DFT results

[r²SCAN] MgTi3N4 (Pm-3m, no. 221): smallest eigenvalue of the plasma frequency tensor = 5.59 eV, intermediate-to-maximum principal plasma frequency ratio = 1, solar absorptivity of a planar surface = 49 %, light transmittance τv of a layer of thickness 10 nm under daylight illumination = 69 %, −Re(ε)/Im(ε) at a wavelength of 633 nm = 0.00, reflectance at 633 nm = 10 %
[HSE06] TlBa2BiAsF5 (P3m1, no. 156): calculated electronic band gap = 0.9 eV
[HSE06] Na2PdC4 (P2_1/c, no. 14): calculated electronic band gap = 2.8 eV
[Boltzmann equation in PET-MAD, on a structure that the potential relaxed and DFT didn't] ordered Cd0.5Zn0.5Sb2 (P2_1/c, no. 14), temperature: 300: average κL at room temperature (MLIP, BTE) = 4.63 W m-1 K-1, largest principal value of the lattice thermal conductivity tensor at room temperature (machine learning interatomic potential, phonon BTE) = 5.42 W m-1 K-1, lattice thermal conductivity along the least conductive direction at room temperature (BTE, machine-learned potential) = 4.23 W m-1 K-1, highest-to-lowest directional ratio of lattice thermal conductivity κl at room temperature obtained by solving the BTE with a machine learning potential (MLP) = 1.28, isotopically pure mean κL at room temperature (MLIP, BTE) = 4.67 W m-1 K-1, mean ratio of phonon linewidth to phonon frequency at room temperature from the Boltzmann equation with MLIP force constants = 1.15 %
[r²SCAN] LiGaTi2O6 (R3) (remark: without LO-TO splitting): ω_max(Γ) = 799 cm^-1
[r2SCAN+U] Tm2Mo2O7 (P1, no. 1): average volume per atom = 12 Å³ per atom
[r²SCAN] rock-salt ScS: formation enthalpy = -2.1 eV per atom; vs measured: formation enthalpy = -413 kJ/mol (NaCl type, 298 K)
[r²SCAN] rhombohedral CuScO2: mass density = 4.59 g/cm³, E_hull (compound itself excluded from the hull) = 12 meV/atom, E_coh = 5.99 eV per atom
[Eliashberg theory (on r2SCAN's linear response, with PBEsol's spin-orbit correction)] Sc2Pd4SnGe (P4/mmm, no. 123), spin-orbit: if heavy: Tc from the isotropic Eliashberg equations using r2SCAN with any SOC correction applied = 4.3 K, anisotropic Eliashberg Tc (r2SCAN, with any spin-orbit correction) = 4.5 K, EPC constant λ (r2SCAN, SOC-corrected where applicable) = 0.97, α²F-weighted log-average phonon energy from r2SCAN, including any correction for SOC = 6.7 meV, linear specific heat coefficient γel (r2SCAN, incl. any SOC correction) = 15.32 mJ/(mol K²), intrinsic London penetration depth from r²SCAN, with any correction for spin-orbit coupling = 66 nm
[HSE06] Ca2HgAsP (Cmc2_1, no. 36), temperature: 300: highest principal lattice thermal conductivity at room temperature from the Peierls–Boltzmann equation with the HSE06 hybrid functional = 0.97 W m-1 K-1, HSE06-BTE average κ_lat at room temperature with no isotope scattering = 0.76 W m-1 K-1, Γ_4ph/Γ_total of heat-carrying modes (300 K, BTE, HSE06) = 19.8 %, phonon mean free path at 50% cumulative lattice thermal conductivity at room temperature (BTE, HSE06) = 2.7 nm, lattice thermal conductivity κa at room temperature (Boltzmann transport, HSE06 hybrid functional) = 0.97 W m-1 K-1, HSE06-BTE κl ∥ b at room temperature = 0.53 W m-1 K-1
[r²SCAN] (110)-oriented Ta4ZnGaC surface (F-43m, no. 216): specific surface energy = 2.6 J m⁻²
[r2SCAN+rVV10] LuOBr (P4/nmm): mass density = 7.74 g/cm³, E_coh = 6.15 eV per atom
[HSE06] vacancy-ordered double perovskite Cs2TeCl6: calculated electronic band gap = 3.3 eV; vs measured: optical gap = 2.51 eV (powder, optical absorption edge)
[HSE06+D3] NaLaSn3Te5 (R3m, no. 160): average volume per atom = 31 Å³ per atom
[r²SCAN] MgZrAlB6 (Pbam, no. 55): net spin moment = 0.0 μB/atom
[r²SCAN] (10-10)-oriented Nb5PS4 surface (P-6m2, no. 187): specific surface energy = 1.5 J m⁻²
[phonons alone in r2SCAN, at 300 K] ZrSiSe (P4/nmm, no. 129), spin-orbit: if heavy: phonon-limited electrical resistivity at room temperature (r2SCAN, including any spin-orbit correction) = 20.27 μΩ-cm, electron MFP at room temperature (r²SCAN, incl. SOC correction if any) = 37.2 nm
[r²SCAN] ThNi2Si2 (I4/mmm, no. 139): formation enthalpy = -0.9 eV per atom
[r²SCAN] Ti2Nb2W3Si4N13 (P3m1, no. 156): mass density = 7.46 g/cm³, E_coh = 6.48 eV per atom, density of states at the Fermi level = 0.17 per eV per atom
[Boltzmann transport with scattering in proportion to the density of states (r2SCAN's bands fitted to HSE06's, without spin-orbit coupling)] Te8Se (C2, no. 5), temperature: 300, bands: hse06, doping: 18: thermopower at room temperature for electron doping of 10¹⁸ cm⁻³ (scattering rate ∝ DOS) = -261 μV/K, p-type Seebeck coefficient S at 10¹⁸ cm⁻³ and 300 K (DOS-proportional scattering) = 493 μV/K
[HSE06] BaMgPt2O6 (P-31m, no. 162): calculated smallest direct gap = 4.12 eV
[HSE06, on the structure from r2SCAN] ordered SrZr0.5Ti0.5B2O6 (P-1, no. 2): high-frequency dielectric constant (HSE06) = 3.27
[r²SCAN] Sc5Zr3N8 (R-3m, no. 166): incompressibility = 231 GPa
[r²SCAN] Be2Si2C3 (I-4m2, no. 119): static relative permittivity = 13
[r2SCAN+D4] SbP (Cmc21): mass density = 5.00 g/cm³, E_hull (compound itself excluded from the hull) = 87 meV/atom
[r2SCAN+rVV10] RbCuTeS3 (P2_1/c, no. 14): G = 16 GPa, E-modulus = 39 GPa
[r2SCAN+rVV10] V2O5 (Pnma, no. 62): G = 36 GPa, E-modulus = 88 GPa
[r²SCAN] α-Ti (P6_3/mmc, no. 194): G = 54 GPa, E-modulus = 139 GPa; vs measured: shear modulus = 42 GPa (α (hcp), polycrystal, 298 K), Young's modulus = 120 GPa (hcp)
[r2SCAN+U] Ra2U2O7 (Cmcm, no. 63): site magnetic moment (max.) = 0.91 μB, net magnetization = 0.00 T, energy of the lowest non-ferromagnetic order relative to the ferromagnetic state = -9 meV per magnetic atom
[r²SCAN] Pd2Si (P-62m, no. 189): mass density = 9.45 g/cm³, E_hull (compound itself excluded from the hull) = -102 meV/atom, E_coh = 4.97 eV per atom, density of states at the Fermi level = 0.19 per eV per atom; vs measured: density = 9.59 g/cm³
[PET-OMat, anharmonic (SCPH), on a structure that the potential relaxed and DFT didn't] CsFeO2 (Pbca, no. 61), temperature: 300: MLIP-based SCPH lowest static phonon frequency of the superlattice at room temperature = 6 cm^-1, static ω of the softest cell-doubling phonon (T = 300 K, SCPH, ML potential) = 6 cm^-1, lattice anharmonicity σ for thermal plus zero-point displacements at room temperature by SCPH with a machine-learning force field = 0.28, F_vib(300 K, SCPH, MLIP) = -6.1 meV/atom, anharmonicity measure σ^A at room temperature without zero-point motion (SCPH, machine-learned potential) = 0.28
[r²SCAN] IrV2O6 (P2_1/c, no. 14): average volume per atom = 10 Å³ per atom